Formula  Space group  Case  Theory  Remark  Result  experiment
VAs  P6_3/mmc, No. 194  -  r²SCAN  -  volume 15.1 Å³/atom  -
ordered Ga0.5Al0.5N  P4/mmm, No. 123  -1% axial strain in the [001] direction  DFT-LDA  without LO-TO splitting  highest zone-center phonon 701 cm-1  -
Li3As  P6_3/mmc, No. 194  -  GW (G0W0 from PBE)  -  computed band gap 1.30 eV  -
SiC  P3m1, No. 156  -  PBE+D3(BJ)  -  volume 10.7 Å³/atom  SiC (R3m): volume 10.36 Å³/atom (diffraction)